DFT results

| formula | space group | system | theory | remark | result | observed |
|---|---|---|---|---|---|---|
| Co2CrGaO6 (cobalt chromium gallium oxide) | R3 | -1.6% biaxial strain in the (0001) plane | PBEsol+SOC | - | maximum spin magnetic moment on a single atom 2.503 μ_B; highest atom-resolved orbital moment mL in absolute value 0.027 μ_B | - |
| Zr2TiVS8 (zirconium titanium vanadium sulfide) | P-3m1 | - | r2SCANh | - | maximum spin magnetic moment on a single atom 1.313 μ_B | - |
| Mg2RuFeO6 (magnesium ruthenium iron oxide) | R3 | R3 order with 54% unlike pairs | DFT (r2SCAN) | doubtful | maximum spin magnetic moment on a single atom 4.125 μ_B | - |
| caesium manganese bromide (CsMnBr3) | Pm-3m | on the lattice of CsMnCl3 | PBEsol+U | - | maximum spin magnetic moment on a single atom 4.534 μ_B | unstrained CsMnBr3 (P63/mmc): ordered moment 3.3 μB (for Mn, neutron diffraction) |
| Tb2Ba3O5Cl2 | I4/mmm | - | HSEsol | - | maximum spin magnetic moment on a single atom 5.854 μ_B | - |
| Ag3CrH6 (silver chromium hydride) | C2/m | - | DFT-LDA | - | maximum spin magnetic moment on a single atom 2.564 μ_B | - |
| MnCu2SiSSe3 | Cm | on the lattice of Cu2CdSiSSe3 | TPSS | - | maximum spin magnetic moment on a single atom 4.306 μ_B | - |
| Ba2LaRuO6 (barium lanthanum ruthenium oxide) | P-1 | - | DFT (PBEsol) | - | maximum spin magnetic moment on a single atom 1.959 μ_B | ordered moment 1.96 μB (powder, for Ru, neutron diffraction) |
| trirutile VTa2O6 | - | - | HISS | not the ground state | maximum spin magnetic moment on a single atom 2.404 μ_B | - |
| C10H12Br2CuN4O2 | P-1 | - | r2SCAN+D3(BJ) | - | maximum spin magnetic moment on a single atom 0.556 μ_B | - |
| AgHoO2 (silver holmium oxide) | R-3m | - | hybrid DFT (HSE06) | not the ground state | maximum spin magnetic moment on a single atom 3.953 μ_B | - |
| CoNi3Al2 | Pmmm | spins 120° spiral | DFT-LDA | - | maximum spin magnetic moment on a single atom 1.238 μ_B; ΔE with respect to the parallel-spin start -1.208 meV per Co atom | - |
| MgMn3Te4 (magnesium manganese telluride) | P-43m | - | BLYP | not the ground state | maximum spin magnetic moment on a single atom 4.291 μ_B | - |
| RuSi3O8 | Immm | - | MS2 | - | maximum spin magnetic moment on a single atom 1.430 μ_B | - |
| ScVTa2O8 (scandium vanadium tantalum oxide) | P2 | -1.5% biaxial strain in the (001) plane | hybrid DFT (HSE06) | - | maximum spin magnetic moment on a single atom 1.851 μ_B | - |
| Co-Pt-Pd compound CoPt2Pd | P4/mmm | spins up-up-down-down | WC | - | maximum spin magnetic moment on a single atom 1.922 μ_B | - |